When cubic perovskite SrNbO3 (under biaxial strain of -0.5% in the (001) plane) is calculated with r2SCAN (remark: doubtful), the density of states N(E) averaged over approximately EF ± 0.2 eV is 0.240 states/eV per atom. We ran PBEsol on orthorhombic FeCoNi in Imm2 and found that its density of states N(E) averaged over approximately EF ± 0.2 eV is 1.133 states/eV per atom, its average Fermi velocity is 2.440 10⁵ m/s, its near-EF spin polarization is -68.09 %, its max. atomic spin moment ms is 2.505 μ_B, its directionally averaged bare plasma frequency is 5.785 eV and its orientation-averaged ρλ product is 6.862 10⁻¹⁶ Ω m². When TaNbP2 in P-6m2 is calculated with rSCAN, the density of states N(E) averaged over approximately EF ± 0.2 eV is 0.162 states/eV per atom and the average Fermi velocity is 3.623 10⁵ m/s. We ran r2SCAN on tetragonal PtCu in P4/mmm (at p = 12 GPa) and found that its density of states N(E) averaged over approximately EF ± 0.2 eV is 0.767 states/eV per atom and its average Fermi velocity is 4.497 10⁵ m/s. We ran LDA on EuGe2-type barium disilicide and found that its density of states N(E) averaged over approximately EF ± 0.2 eV is 0.370 states/eV per atom. We ran LDA on orthorhombic CsLuCuO3 in Imm2 and found that its density of states N(E) averaged over approximately EF ± 0.2 eV is 0.223 states/eV per atom. When tetragonal Ti2Zn in I4/mmm (at the lattice parameters of Hf2Zn) is calculated with WC, the density of states N(E) averaged over approximately EF ± 0.2 eV is 1.057 states/eV per atom and the average Fermi velocity is 2.488 10⁵ m/s. We ran r2SCAN on hcp iron in P63/mmc and found that its density of states N(E) averaged over approximately EF ± 0.2 eV is 1.149 states/eV per atom, its average Fermi velocity is 3.752 10⁵ m/s, its isotropic shear modulus μ (Hill approximation) is 202.0 GPa, its VRH-averaged elastic modulus E is 501.7 GPa and its energy relative to the body-centred cubic (bcc) structure is 659.6 meV per atom. In experiments on Fe (Im-3m), the shear modulus is 82 GPa (polycrystal, electrolytic) and the Young's modulus is 212 GPa (polycrystal, 293 K, flexural resonance). We ran PBE on rhombohedral MnFeO3 in R3c (remark: doubtful) and found that its density of states N(E) averaged over approximately EF ± 0.2 eV is 0.709 states/eV per atom and its near-EF spin polarization is -37.08 %. We ran PBEsol on LaAlGe in P-6m2 (remark: doubtful) and found that its density of states N(E) averaged over approximately EF ± 0.2 eV is 0.169 states/eV per atom. We ran RPBE on MoIn4 in Immm and found that its density of states N(E) averaged over approximately EF ± 0.2 eV is 0.499 states/eV per atom, its near-EF spin polarization is -4.22 % and its max. atomic spin moment ms is 1.144 μ_B. We ran PBEsol on nickel (Ni) and found that its density of states N(E) averaged over approximately EF ± 0.2 eV is 1.650 states/eV per atom, its average Fermi velocity is 2.855 10⁵ m/s, its near-EF spin polarization is -79.51 %, its isotropic shear modulus μ (Hill approximation) is 107.5 GPa, its VRH-averaged elastic modulus E is 278.6 GPa and its C11 is 315.4 GPa. In the lab, Ni (Fm-3m) shows a shear modulus of 75.8 GPa (fcc), a Young's modulus of 199.5 GPa (293 K, unmagnetised, soft) and a C11 of 247 GPa (fcc, 300 K). When MoReP2Cl2 in Cm (-3% biaxial strain in the (100) plane) is calculated with LDA, the density of states N(E) averaged over approximately EF ± 0.2 eV is 0.483 states/eV per atom. We ran LDA on double perovskite Ba2CoWO6 and found that its density of states N(E) averaged over approximately EF ± 0.2 eV is 0.459 states/eV per atom, its near-EF spin polarization is -99.73 % and its max. atomic spin moment ms is 2.527 μ_B. Measurements on it find an ordered moment of 2 μB (cubic double perovskite, rock-salt ordered, powder, for Co, 2 K, neutron diffraction). When RuCo in R-3m is calculated with PBEsol (remark: not the ground state), the density of states N(E) averaged over approximately EF ± 0.2 eV is 1.379 states/eV per atom, the average Fermi velocity is 4.053 10⁵ m/s, the near-EF spin polarization is -8.30 %, the max. atomic spin moment ms is 0.917 μ_B and the energy per atom referenced to the P3m1 structure is 65.73 meV per atom. When D03 Fe3Ga in Fm-3m is calculated with PBEsol, the density of states N(E) averaged over approximately EF ± 0.2 eV is 0.810 states/eV per atom, the average Fermi velocity is 2.593 10⁵ m/s, the near-EF spin polarization is -40.93 % and the max. atomic spin moment ms is 2.362 μ_B. Experiment gives it an ordered moment of 1.7 μB (for Fe). When hexagonal BaAlGe in P-6m2 is calculated with PBEsol, the density of states N(E) averaged over approximately EF ± 0.2 eV is 0.568 states/eV per atom and the average Fermi velocity is 4.325 10⁵ m/s. When rhombohedral VAlO3 in R-3 (under biaxial strain of -1.5% in the (0001) plane) is calculated with revPBE (remark: doubtful: the average over energy may be far from the value at the Fermi level itself, and can even change the other way), the density of states N(E) averaged over approximately EF ± 0.2 eV is 0.450 states/eV per atom. When cubic Li2MgPb in Fm-3m is calculated with r2SCAN, the density of states N(E) averaged over approximately EF ± 0.2 eV is 0.224 states/eV per atom and the average Fermi velocity is 8.776 10⁵ m/s. When orthorhombic Al2NAs in Pmn21 is calculated with PBE, the density of states N(E) averaged over approximately EF ± 0.2 eV is 0.076 states/eV per atom. We ran PBEsol on tetragonal rutile vanadium dioxide (under biaxial strain of -1.6% in the (100) plane) and found that its density of states N(E) averaged over approximately EF ± 0.2 eV is 0.527 states/eV per atom, its near-EF spin polarization is 68.19 %, its max. atomic spin moment ms is 0.961 μ_B, its strain energy per atom is 4.757 meV per atom and its average in-plane normal stress (+ tensile, − compressive) is -4.520 GPa. When cubic Ni2AuPb in Fm-3m is calculated with PBEsol, the density of states N(E) averaged over approximately EF ± 0.2 eV is 0.611 states/eV per atom and the average Fermi velocity is 5.784 10⁵ m/s. We ran WC on monoclinic Pt2PdTiSi4 in Pm (at the lattice parameters of Pt2PdNiSi4) and found that its density of states N(E) averaged over approximately EF ± 0.2 eV is 0.541 states/eV per atom. We ran LDA on rock-salt HfN in Fm-3m and found that its density of states N(E) averaged over approximately EF ± 0.2 eV is 0.293 states/eV per atom, its average Fermi velocity is 11.27 10⁵ m/s, its isotropic shear modulus μ (Hill approximation) is 177.7 GPa, its VRH-averaged elastic modulus E is 447.5 GPa, its C11 is 690.2 GPa and its C12 is 119.6 GPa. Experimentally, HfN (Fm-3m) has a shear modulus of 202 GPa (cubic), a Young's modulus of 498 GPa (rock salt, orientation average from single-crystal elastic constants), a C11 of 679 GPa (rock salt) and a C12 of 119 GPa (rock salt).